Computed values

With GW (G0W0@LDA), we obtain for wurtzite indium(III) phosphide a computed smallest direct gap of 1.013 eV. Measurements on InP (P63mc) find a band gap of 1.42 eV (nanostructure, 300 K, photoluminescence).

With rev-vdW-DF2, we obtain for W4S3Se5 in P3m1 (+2.25% uniaxial strain along [0001], other dimensions held) a computed smallest direct gap of 1.022 eV.

Calculations on SiO2 (silicon dioxide) in Fd-3m, #227 ((111) in-plane biaxial strain of +1%) with GW (G0W0@PBE) yield a computed smallest direct gap of 8.428 eV. Measurements on unstrained SiO2 (P42/mnm) find an optical gap of 8.75 eV (single crystal, 290 K, optical absorption threshold).

With PBE0@PBE, we obtain for ordered Ge0.5Si0.5S2 in I-4, #82 (+1.5% [001] uniaxial strain) a computed smallest direct gap of 4.336 eV.

Calculations on calcite-type ScBO3 in R-3c (+3.6% biaxial strain in the (0001) plane) with DFT-LDA yield a computed smallest direct gap of 3.788 eV.

Calculations on cubic BaZrO3 in Pm-3m (+1.5% biaxial strain in the (001) plane, other dimensions held) with rSCAN yield a computed smallest direct gap of 3.922 eV. In experiments on unstrained BaZrO3 (cubic perovskite, Pm-3m), the smallest direct gap is 5.3 eV (Gamma-Gamma).

Calculations on Cs2O in R-3m (-1% biaxial strain in the (0001) plane) with GGA-PBE yield a computed smallest direct gap of 1.003 eV. In experiments on unstrained Cs2O (R-3m), the smallest direct gap is 2.2 eV (powder, 4.2 K, optical absorption).

Calculations on K5PH2 in P4/mmm, #123 with HSE06@PBE yield a computed smallest direct gap of 1.230 eV.

Calculations on Ge3Hf3N8 in R3, #146 with r2SCAN+rVV10 yield a computed smallest direct gap of 1.748 eV.

With GW (G0W0@LDA), we obtain for rock-salt BaS in Fm-3m (-1% uniaxial strain along [110]) a computed smallest direct gap of 3.584 eV. Experiment gives unstrained BaS (NaCl type, Fm-3m) a smallest direct gap of 3.94 eV (single crystal, 2 K, direct gap at X point).

With GGA-PBE, we obtain for α-germanium monotelluride ((11-20) in-plane biaxial strain of -1%) a computed smallest direct gap of 0.782 eV.

Calculations on ordered HfS0.6Se1.4 in Cm, #8 with HSE06@PBE yield a computed smallest direct gap of 1.342 eV.

With r²SCAN, we obtain for HfSSe in P3m1, #156 (+3% [0001] uniaxial strain) a computed smallest direct gap of 1.872 eV.

Calculations on Pb3CdSe4 in C2/m, #12 (+3% biaxial strain in (100), no Poisson relaxation) with rSCAN yield a computed smallest direct gap of 1.293 eV.

Calculations on ordered Mg0.4Zn0.6O in C2/m, #12 ([010], [100] shear strain component = +4.5%) with GGA-PBE yield a computed smallest direct gap of 2.459 eV. Experimentally, Mg0.4Zn0.6O (alloy, wurtzite, P63mc) has an optical gap of 4.35 eV (film, 298 K, direct-gap plot, excitonic edge, barrier layer, optical transmittance).

Calculations on ordered Hf0.5Ti0.5O2 in R-3m, #166 (cell parameters taken from HfZrO4) with GGA-PBEsol yield a computed smallest direct gap of 1.649 eV.

With HSE06@PBE, we obtain for ordered W0.5Mo0.5SSe in Pm, #6 ((001) in-plane biaxial strain of +3%) a computed smallest direct gap of 1.294 eV. As measured, W0.5Mo0.5SSe (alloy, P63/mmc) has an optical gap of 1.74 eV (nanostructure, UV-Vis absorbance).

With HSE06+D4, we obtain for In4Al2P3As3 in Cm, #8 a computed smallest direct gap of 1.565 eV.

Calculations on ScTaCl8 in P2, #3 ([010], [100] shear strain component = +6.75%) with r2SCANh yield a computed smallest direct gap of 3.125 eV.

With WC, we obtain for CdTe (cadmium telluride) a computed smallest direct gap of 0.554 eV. In the lab, it shows a band gap of 1.43 eV (zincblende, 298 K).

With GW (G0W0@PBE), we obtain for SrTiO3 (STO) in P4mm, #99 a computed smallest direct gap of 3.794 eV. In experiments on SrTiO3 (perovskite, Pm-3m), the smallest direct gap is 3.75 eV (ellipsometry).

Calculations on ordered BaZr0.5Ti0.5O3 in P4/mmm, #123 with GGA-PBE yield a computed smallest direct gap of 2.034 eV.

Calculations on ordered Mg0.5Hg1.5GeSe4 in C2, #5 ((001) in-plane biaxial strain of +1.6%) with HSE yield a computed smallest direct gap of 1.254 eV.

With DFT-LDA, we obtain for β-silicon carbide ((110) in-plane biaxial strain of -3%) a computed smallest direct gap of 4.096 eV. Experimentally, unstrained SiC (3C, F-43m) has a smallest direct gap of 6.0 eV (298 K).